| Crystal | Symmetry | System | Theory | Mean atomic volume [Å3/atom] | measured |
|---|---|---|---|---|---|
| GaSi5 | Pmma | - | r2SCAN | 19.8 | - |
| Li2MgS3Yb | Pnma | - | r2SCAN | 19.6 | - |
| CrGa2O5 | P2/m | - | r2SCAN+U | 10.3 | - |
| Ba3(AsO4)2 | R-3m | - | HSE06 | 15.9 | volume 15.63 Å³/atom (diffraction) |
| B3Ru | P-3 | no spin | r2SCAN | 8.7 | - |
| Se2Te | C2 | - | r2SCAN+rVV10 | 28.8 | - |
| NiAl2TiO6 | R3 | - | r2SCAN+U | 9.3 | - |
| Fe13Mg3O32V8 | C2/m | - | r2SCAN | 10.4 | - |